* white tin (Sn), biaxial ε∥ = -0.8%, (100) plane: hybrid DFT (HSE06) average volume per atom 27 Å³/atom; vs expt.: unstrained Sn (I41/amd): volume 27.05 Å³/atom (diffraction)
* L10 CoPt (P4/mmm, tetragonal), [001] axis strained uniaxially by -1%: DFT (PBEsol) average volume per atom 13 Å³/atom; vs expt.: unstrained CoPt (P4/mmm): volume 13.34 Å³/atom (diffraction)